| Crystal | Space group | System | experiment | Theory | Remark | Electron affinity (EA) [eV] |
|---|---|---|---|---|---|---|
| Ge2Si3 | C2/m | (001) surface, 16.1 Å film, hydrogen-capped | - | PBEsol | - | 3.8 |
| lonsdaleite Si | - | (112̄0) face, hydrogen-terminated film, 5.7 Å thick | - | HSE06 | - | 2.7 |
| CuLiClBr | P3m1 | (112̄0) face, film thickness 9.7 Å | - | HSE06 | - | 2.5 |
| rutile SnO₂ | P4₂/mnm | (100) face, film thickness 4.8 Å | SnO2 (P42/mnm): electron affinity = 5 eV | PBE | - | 6.2 |
| ScGaN₂ | R3m | (112̄0) face, film thickness 5.0 Å | - | PBE | - | 3.1 |
| rutile HfO₂ | P4₂/mnm | (001) face, film thickness 9.6 Å | HfO2 (phase not stated): electron affinity = 2.5 eV | PBEsol | - | 2.1 |
| CsCNO | Pnma | (100) face, film thickness 11.7 Å | - | SCAN | - | 1.2 |
| gamma-P₃N₅ | Imm2 | (100) face, film thickness 5.2 Å | - | HSE06 | - | 4.5 |
| Ge₂TeSe | Pmc2₁ | isolated sheet, 2 monolayers | - | PBE0@PBE | doubtful: the cells may differ in a second way, such as a distortion that only some of them made, so their differences needn't come from the stated change | 3.2 |
| SiS2 | - | sheet | - | r2SCAN | - | 3.0 |
| ZnCl₂ | P4₂/nmc | isolated sheet, 2 monolayers | - | vdW-DF-cx | - | 3.5 |
| In2Ga2AlAs5 | Cm | (010) surface, 6.2 Å film | - | PBEsol | - | 4.8 |
| Mg₂SiSe₆S | R3 | isolated sheet, 1 layer thick | - | PBE+D3(BJ) | doubtful | 4.9 |
| AlB₃N₄ | - | isolated sheet | - | PBE | - | 1.5 |
| LaKC₂O₆ | Pmn2₁ | (100) face, film thickness 10.2 Å | - | PBE | - | 2.3 |
| 1T-PtSe₂ | - | isolated sheet, 2 monolayers | - | PBE+D3(BJ) | - | 4.6 |
| TlSbPBr | R3m | (112̄0) face, film thickness 6.0 Å | - | LDA | - | 4.2 |
| PbSn4Te5 | I4/mmm | (110) surface, 9.7 Å film | - | RPBE | - | 3.7 |
| chalcopyrite AgAlSe2 | I-42d | (110) surface, 6.3 Å film | - | PBEsol | - | 4.6 |
| CaGeSi | R3m | (112̄0) face, film thickness 3.9 Å | - | PBE+D3(BJ) | doubtful | 2.9 |
| rutile TiO2 | P42/mnm | (001) surface, 5.8 Å film | TiO2 (rutile, P42/mnm): electron affinity = 4 eV (single crystal, derived from Au barrier height, assuming effective mass 9 m0, Au Schottky barrier) | HSE06 | - | 3.5 |
| GeZrO₄ | Cmmm | (100) face, film thickness 6.6 Å | - | PBEsol | - | 6.3 |
| InKTe₂ | I4/mcm | (101) face, film thickness 5.5 Å | - | PBEsol | - | 2.7 |
| AlSc₄N₅ | Immm | (010) face, film thickness 6.6 Å | - | HSEsol | - | 2.8 |
| Ga2AlAs3 | Imm2 | (010) surface, 12.2 Å film | - | vdW-DF-C09 | - | 4.1 |
| BiSb₃ | R3m | (112̄0) face, film thickness 6.6 Å | - | PBEsol | - | 4.4 |
| BaCdPF | P4/nmm | (100) surface, 8.7 Å film | - | PBEsol | - | 2.5 |
| LiSbTe₂ | P4̄2₁m | (100) face, film thickness 14.6 Å | - | PBEsol | - | 4.4 |
| SnS₂ | Fd3̄m | (001) face, film thickness 7.8 Å | SnS2 (2H polytype, hexagonal layered, P-3m1): electron affinity = 4.16 eV (single crystal, (001) face, 300 K, IPES and XPS secondary electron cut-off) | HSE06 | - | 4.6 |
| AlInN₂ | P3m1 | (112̄0) face, film thickness 8.3 Å | - | PBE+D4 | - | 4.2 |
| alpha-cristobalite SiO₂ | P4₁2₁2 | (100) face, film thickness 5.0 Å | SiO2 (amorphous): electron affinity = 0.9 eV (300 K, approximate) | PBE | - | 3.0 |
| Sc2GaAlN4 | P3m1 | (11-20) surface, 6.6 Å film | - | PBEsol | - | 2.3 |